We ran MACE-MPA-0 (machine-learned potential) on Co5Pt3SiGe3 [P3m1] and found that its heat of formation is -0.24 eV atom⁻¹.
We ran DFT (PBEsol) on In2AlSb3 [P-3m1] and found that its second-order elastic constant C33 is 67.19 GPa, its second-order elastic constant C44 is 33.03 GPa, its VRH Poisson's ratio is 0.402, its polycrystalline longitudinal elastic wave velocity vl is 3.382 km/s, its polycrystalline shear wave velocity is 1.368 km/s and its elastic Debye temperature θD is 155.7 K.
We ran rev-vdW-DF2 on Zr3Ta3C4Ge2 [P3m1] and found that its mass density is 7.976 g/cm³, its avg. NN distance rNN is 2.174 Å, its cell length a is 3.400 Å, its c is 21.00 Å and its average distance from the Zr site to its first coordination shell is 2.148 Å.
When BiRu2AsO6 [R3] (biaxial ε∥ = +1%, (0001) plane) is calculated with MACE-MPA-0 (machine-learned potential) (remark: doubtful: it relaxed to a cell whose proportions differ from the given one's by over 8%), the E_strained − E_unstrained is 1.307 meV atom⁻¹ and the direction-averaged in-plane stress σip (positive for tension) is 1.680 GPa.
We ran DFT (PBE) on KLaMn2O6 [P4/mmm] (spin-restricted) and found that its mean density of states in a window of roughly ±0.2 eV centred on EF is 0.747 states/eV per atom.
We ran DFT (PBEsol) on a 2D form of AsSbSeTe2 (biaxial strain ε∥ = +1.5%) and found that its calculated energy band gap is 0.57 eV.
We ran DFT (PBEsol) on SiGe [P3m1] (biaxial ε∥ = +2%, (10-10) plane) and found that its average volume per atom is 22.1 Å³ per atom.
We ran DFT (PBE) on TaIrAl2 [I-4m2] (uniaxially strained by -1.2% along [110]) and found that its D(EF) is 0.554 states/eV per atom and its average vF is 3.531 10⁵ m/s.
When FePt2Mn [Pmmm] is calculated with DFT (PBEsol), the net spin moment is 0.00 μB per atom.
When KBe2BO3F2 [R32] (uniaxially strained by -1.6% along [11-20]) is calculated with PET-OMat-S (machine-learned potential), the average volume per atom is 12.4 Å³ per atom. In the lab, unstrained KBe2BO3F2 (R32) shows a volume of 11.78 Å³/atom (diffraction).
When GaBP2 [R3m] (+1.6% biaxial strain in the (0001) plane, other dimensions held) is calculated with PET-OMat-S (machine-learned potential), the E_strained − E_unstrained is 5.893 meV atom⁻¹ and the direction-averaged in-plane stress σip (positive for tension) is 3.587 GPa.
We ran PET-OMat-S (machine-learned potential) on ScBi2TiO6 [R3] and found that its second-order elastic constant C44 is 46.28 GPa, its VRH Poisson's ratio is 0.340, its polycrystalline longitudinal elastic wave velocity vl is 4.660 km/s, its polycrystalline shear wave velocity is 2.292 km/s and its elastic Debye temperature θD is 323.6 K.
We ran CHGNet 0.3.0+D3(BJ) (machine-learned potential) on defect chalcopyrite HgGa2Se4 (+1.5% axial strain along [001] at fixed cross-section) and found that its E_strained − E_unstrained is 0.941 meV atom⁻¹ and its tension-positive uniaxial stress is 0.792 GPa.
We ran r2SCAN meta-GGA on Zn2PH [P-6m2] (under 2 GPa pressure) and found that its cell length a is 3.950 Å, its c is 4.617 Å, its mass density is 4.331 g/cm³, its avg. NN distance rNN is 2.281 Å, its shortest P–X distance (X in the first shell) is 2.281 Å and its longest P bond length in the first coordination shell is 2.309 Å.
When WReSe4 [P-6m2] (under 1 GPa pressure) is calculated with rVV10, the average volume per atom is 20.9 Å³ per atom.
When Ni2GaAl [P4/mmm] is calculated with DFT (PBE), the average volume per atom is 12.3 Å³ per atom.
When ReGa2 [P63/mmc] is calculated with SCAN (remark: doubtful: it includes the strain energy of another functional's geometry), the heat of formation is 0.34 eV atom⁻¹.
We ran DFT (PBEsol) on rock-salt AgCl [Fm-3m] (+1.5% axial strain along [110] at fixed cross-section) and found that its calculated energy band gap is 0.70 eV. When unstrained AgCl (rock-salt, Fm-3m) is measured, the band gap is 3.2 eV (300 K, indirect).
When InAlSb2 [P-4m2] (+2.4% uniaxial strain along [001], other dimensions held) is calculated with PBE0, the calculated energy band gap is 1.73 eV.
When SnSiO4 [P2] is calculated with HSE06@PBE, the calculated energy band gap is 4.43 eV.
We ran DFT (PBE) on Mg5Zn2O7 [I4/mmm] (uniaxially strained by +1.2% along [001]) and found that its hole eff. mass (directional harmonic avg.) is 0.856 m_e, its E_strained − E_unstrained is 0.772 meV atom⁻¹ and its tension-positive uniaxial stress is 2.193 GPa.
We ran MACE-MPA-0+D3(BJ) (machine-learned potential) on O3-NaRhO2 (biaxial ε∥ = -1.5%, (0001) plane) and found that its average volume per atom is 10.8 Å³ per atom. When unstrained NaRhO2 (R-3m) is measured, the volume is 10.75 Å³/atom (diffraction).
When WTeMoO9 [P-3m1] (100% unlike-species pairs, P-3m1 ordering) is calculated with r2SCAN meta-GGA (remark: doubtful: it includes the strain energy of another functional's geometry), the energy relative to the P3m1 ordering is -0.011 meV atom⁻¹.
We ran HSE06@PBE on H2CdGeO4 [Pm] (ε_biax = +1% in the (001) plane, all other strains zero) and found that its calculated lowest direct bandgap is 3.027 eV.